rhombohedral IrNiSi4 (space group R-3m) by HSE06 -> bulk modulus B 183 GPa
tetragonal Pt4SeS3 (space group I-42m) by PBEsol -> bulk modulus B 140 GPa
Zr2TiRh (space group P4/mmm) by MACE-MPA-0 (machine-learned potential) -> bulk modulus B 131 GPa
rhombohedral BaCN2 (barium cyanamide) (space group R-3m) by PBEsol -> bulk modulus B 53 GPa [measured: BaCN2 (tetragonal, I4/mcm): bulk modulus 69 GPa (powder, 300 K, high-pressure synchrotron X-ray diffraction in diamond anvil cell)]
FrKF2 (space group R-3m) by PET-MAD-S 1.6 (machine-learned potential) -> bulk modulus B 27 GPa
NbSi4GeC4 (space group Cm) by PBEsol -> bulk modulus B 174 GPa
tetragonal Ta2WAl (space group P4/mmm) by PBEsol -> bulk modulus B 207 GPa
LiO2Cl (space group Cmcm) by PBEsol -> bulk modulus B 25 GPa
orthorhombic Sc2SnN3 (space group Immm) by PBEsol -> bulk modulus B 164 GPa
rhombohedral RuPt4 (space group R-3m) by MACE-MPA-0 (machine-learned potential) -> bulk modulus B 272 GPa
SrCd3Ga (space group I4mm) by MACE-MPA-0 (machine-learned potential) -> bulk modulus B 37 GPa
rhombohedral FeZnSn2O6 (space group R3) by PBEsol -> bulk modulus B 164 GPa